First-principles data

- (001)-oriented monoclinic Sn₆Cu₃Co surface (space group P2₁/c, no. 14), 9.1 Å thick layer: r2SCAN meta-GGA mean distance to the nearest neighbour 2.561 Å, distance between the film's outermost nuclei 8.417 Å, shortest distance between two atoms 2.397 Å
- rhombohedral SnS₂ (space group R3̄m, no. 166), sheet, number of layers: 3: rVV10 electron affinity 5.56 eV [lab value: SnS2 (P-3m1): electron affinity 4.24 eV]
- (112̄0)-oriented trigonal CdTlSbBr₆ surface (space group P312, no. 149), 3.6 Å thick layer: HISS ionization potential 7.10 eV
- tetragonal Zn₆ScY (space group P4/mmm, no. 123), zinc-site mercury (next to 8 Zn), 1/24 substitution: r2SCAN meta-GGA substitution energy 0.30 eV
- triclinic Al₂GaAs₂Sb (space group P1, no. 1), gallium-site germanium (next to 3 As and 1 Sb), 1/4 substitution: HSE06 hybrid DFT theoretical gap between filled and empty levels 0.000 eV
- Fe4CoPt3 (space group I4/mmm): PET-OMat-S (machine-learned potential) volume 13.4 Å³ per atom
- (110)-oriented orthorhombic GaMnB surface (space group Cmmm, no. 65), 5.5 Å thick layer: DFT (PBEsol) net magnetic moment 0.45 μB per atom
- orthorhombic CuScBaTe₃ (space group Cmcm, no. 63), neutral hydrogen interstitial defect, 36 atoms per supercell: HSE06 hybrid DFT theoretical widest gap near the Fermi level 0.815 eV, theoretical gap between filled and empty levels 0.000 eV
- rhombohedral Ga₇Te₁₀ (space group R32, no. 155): AM05 (remark: doubtful: it includes the strain energy of another functional's geometry) formation energy -0.30 eV per atom [lab value: formation enthalpy -958 kJ/mol (relying on a tabulated enthalpy of Ga₂Te₃, at 298 K, by the electromotive force method)]
- rhombohedral Bi₃In₃Se₈ (space group R3̄m, no. 166), bismuth-site silicon, 1/6 substitution: r2SCAN+SOC density of states within about 0.4 eV of the Fermi level 0.266 states/eV per atom
- monoclinic ScGeTe₃ (space group P2₁/m, no. 11): HSE06 hybrid DFT theoretical band gap 0.00 eV
- TaGeSb (space group P4/nmm), (100) surface, 11.1 Å film: HISS+SOC theoretical band gap 0.00 eV
- tetragonal ZnCo₄ (space group I4/m, no. 87): r2SCAN-L (remark: doubtful: it includes the strain energy of another functional's geometry) formation energy 0.03 eV per atom
- RbMnI3 (space group P-1), Te substituting for I (4-fold site), 1 in 18: DFT (PBEsol) theoretical widest gap near the Fermi level 0.984 eV, theoretical gap between filled and empty levels 0.486 eV
- (110)-oriented cubic Mn₂WSi surface (space group Fm3̄m, no. 225), 8.1 Å thick layer: r2SCAN meta-GGA density of states within about 0.2 eV of the Fermi level 0.373 states/eV per atom, spin polarisation near the Fermi level -66.11 %, largest spin moment on one atom 2.545 μB
- trigonal Au₃Pt₂Y₃ (space group P31m, no. 157), yttrium-site zirconium, 1/9 substitution: r2SCAN meta-GGA density of states within about 0.4 eV of the Fermi level 0.544 states/eV per atom
- Ag3Zn4Al4 (space group P-1): PET-OMAD-S (machine-learned potential) formation energy -0.04 eV per atom
- triclinic CdGe₂O₅ (space group P1̄, no. 2), cadmium-site gold, 1/4 substitution: DFT (PBEsol) net spin moment of the cell 1 μB, largest spin moment on one atom 0.483 μB
- CaInAlS4 (space group Cmcm), neutral In-on-Al antisite, 28-atom cell: GW (G0W0@r2SCAN) theoretical widest gap near the Fermi level 3.056 eV, theoretical gap between filled and empty levels 3.056 eV
- ScAuAgGa (space group F-43m), (110) surface, 9.2 Å film: r2SCAN meta-GGA work function 4.00 eV
- rhombohedral Ag₃K₃As₂ (space group R3̄m, no. 166), arsenic-site germanium, 1/8 substitution: PBEsol+D3(BJ) (remark: doubtful: the moment doesn't fit the electron count, so bands are partly filled on this k-mesh) net spin moment of the cell 0.763 μB, largest spin moment on one atom 0.079 μB
- (101̄0)-oriented hexagonal AlBa₂ surface (space group P6̄2m, no. 189), 15.2 Å thick layer: DFT-LDA work function 0.89 eV
- RhAsTe (space group P21/c), (010) surface, 6.2 Å film: DFT (PBEsol) ionization potential 4.69 eV
- hexagonal ZnMg₃Ca₂ (space group P6₃/mmc, no. 194), neutral magnesium antisite on the zinc site, pure-element reservoirs, 36-atom supercell: DFT (PBEsol) formation energy 0.28 eV
- triclinic Co₈P₈Te₅Se₃ (space group P1, no. 1): WC (remark: doubtful: it includes the strain energy of another functional's geometry) formation energy -0.37 eV per atom
- Ni2Si (space group P4/nmm): DFT-LDA density of states within about 0.2 eV of the Fermi level 0.232 states/eV per atom
- tetragonal Al₂ZnTe₄ (space group P4̄2m, no. 111), aluminum-site nickel, 1/8 substitution: PBEsol+SOC (remark: doubtful: the moment doesn't fit the electron count, so bands are partly filled on this k-mesh) net spin moment of the cell 2.117 μB, largest spin moment on one atom 0.941 μB, largest orbital moment on one atom, in size 0.009 μB
- trigonal Fe₂Ti₃Zr₆Hf₃Se₄ (space group P31m, no. 157): AM05 density of states within about 0.4 eV of the Fermi level 0.832 states/eV per atom
- tetragonal Pd₉TiTe₂ (space group P4/mmm, no. 123), neutral tellurium-site vacancy, 24 atoms per supercell: MGGAC density of states within about 0.4 eV of the Fermi level 0.772 states/eV per atom
- (100)-oriented tetragonal CuPd₂Sc surface (space group I4/mmm, no. 139), 10.1 Å thick layer: HSEsol theoretical band gap 0.00 eV
- tetragonal Sn₂AlTi₅ (space group I4/mcm, no. 140): DFT (PBEsol) formation energy -0.42 eV per atom
- Fe2PdNi (space group I4/mmm), Al substituting for Fe, 1 in 16: r2SCAN meta-GGA density of states within about 0.4 eV of the Fermi level 0.565 states/eV per atom, spin polarisation near the Fermi level -54.71 %, net spin moment of the cell 51.67 μB, largest spin moment on one atom 3.028 μB